{"compound": "CdZnSSe", "space_group": "Pmm2, no. 25", "system": "neutral selenium-on-sulfur antisite (Se_{S}), biaxial ε_∥ = +0.75% on (100) ≡ {100}_tet, 32 atoms/cell", "method": "revPBE+D3(BJ)", "computed widest gap near the Fermi level [eV]": 1.049, "computed gap between filled and empty levels [eV]": 1.049, "experiment": "Cd0.5Zn0.5S0.5Se0.5 (wurtzite, P63mc): band gap = 2.45 eV (film, 300 K, optical transmission)"}
{"compound": "Ge2SiN4", "space_group": "Pm, no. 6", "system": "antimony substituting for silicon (Sb_{Si}) (site 1 of 2), 16.7% Sb doping", "method": "PBE+rVV10L", "computed widest gap near the Fermi level [eV]": 1.540, "computed gap between filled and empty levels [eV]": 0.000}
{"compound": "ScAlO3", "space_group": "R3c", "system": "Ge substituting for Al, 1 in 8", "method": "DFT-LDA", "computed widest gap near the Fermi level [eV]": 3.743, "computed gap between filled and empty levels [eV]": 0.064}
{"compound": "CdZn2S3", "space_group": "I-4m2", "system": "neutral S vacancy (next to 4 Zn), 30-atom cell", "method": "HSE06 hybrid DFT", "computed widest gap near the Fermi level [eV]": 2.641, "computed gap between filled and empty levels [eV]": 2.641}
{"compound": "GaAl2N3", "space_group": "Cm, no. 8", "system": "neutral oxygen in an interstitial position (O_{i}), 36-atom supercell", "method": "PBE0@PBE", "computed widest gap near the Fermi level [eV]": 5.372, "computed gap between filled and empty levels [eV]": 5.372, "experiment": "GaAl2N3 (alloy, P63mc): band gap = 4.87 eV (film, optical transmittance and reflectance)"}
{"compound": "beta-trigermanium tetranitride", "space_group": "P63/m, no. 176", "system": "neutral fluorine in an interstitial position (F_{i}), 28-atom supercell", "method": "PBE+D3", "computed widest gap near the Fermi level [eV]": 1.699, "computed gap between filled and empty levels [eV]": 0.000}
{"compound": "SnGeSi2O8", "space_group": "Cmm2, no. 35", "method": "DFT-LDA", "computed widest gap near the Fermi level [eV]": 2.187, "computed gap between filled and empty levels [eV]": 2.187}
{"compound": "ordered GaTe0.5Se0.5", "space_group": "P3m1, no. 156", "method": "HSE06@PBE", "computed widest gap near the Fermi level [eV]": 0.930, "computed gap between filled and empty levels [eV]": 0.930, "experiment": "GaTe0.5Se0.5 (alloy, monoclinic, C2/m): band gap = 1.8 eV (nanostructure, photoluminescence)"}
{"compound": "zinc-blende GaP", "space_group": "F-43m", "system": "neutral Ga vacancy, 32-atom cell", "method": "AM05", "remark": "doubtful: the moment doesn't fit the electron count, so bands are partly filled on this k-mesh", "computed widest gap near the Fermi level [eV]": 1.275, "computed gap between filled and empty levels [eV]": 0.000, "experiment": "undoped GaP (F-43m): band gap = 2.24 eV (300 K)"}
{"compound": "Sn2GeSiO8", "space_group": "I-4, no. 82", "system": "neutral tin vacancy (V_{Sn}) (8-fold site), 24-atom supercell", "method": "DFT (PBEsol)", "computed widest gap near the Fermi level [eV]": 1.433, "computed gap between filled and empty levels [eV]": 0.000}
{"compound": "carborundum", "space_group": "Cm, no. 8", "system": "antimony substituting for silicon (Sb_{Si}) (site 4 of 6), 8.33% Sb doping", "method": "GFN1-xTB (tight binding)", "computed widest gap near the Fermi level [eV]": 0.729, "computed gap between filled and empty levels [eV]": 0.000, "experiment": "undoped SiC (4H, P63mc): band gap = 3.2 eV (indirect)"}
{"compound": "GeSi2O6", "space_group": "C2", "system": "B substituting for Si, 12.5% B", "method": "DFT (PBEsol)", "computed widest gap near the Fermi level [eV]": 4.330, "computed gap between filled and empty levels [eV]": 0.120}
{"compound": "K4ZnP2", "space_group": "R-3m, no. 166", "method": "DFT (PBEsol)", "computed widest gap near the Fermi level [eV]": 0.989, "computed gap between filled and empty levels [eV]": 0.989}
{"compound": "MgSb2O6", "space_group": "P42/mnm", "system": "neutral O vacancy (site 2 of 2), 36-atom cell", "method": "DFT (PBEsol)", "computed widest gap near the Fermi level [eV]": 0.540, "computed gap between filled and empty levels [eV]": 0.540, "experiment": "undoped MgSb2O6 (P42/mnm): band gap = 4.05 eV (powder, UV-vis diffuse reflectance)"}
{"compound": "ordered GaSe0.25S0.75", "space_group": "Imm2, no. 44", "system": "neutral selenium vacancy (V_{Se}), 32-atom supercell", "method": "r2SCAN+D3(BJ)", "computed widest gap near the Fermi level [eV]": 0.740, "computed gap between filled and empty levels [eV]": 0.740}
{"compound": "HfZr2TiO8", "space_group": "I-4", "system": "neutral Ti interstitial, 24-atom cell", "method": "DFT (PBEsol)", "computed widest gap near the Fermi level [eV]": 2.157, "computed gap between filled and empty levels [eV]": 0.382}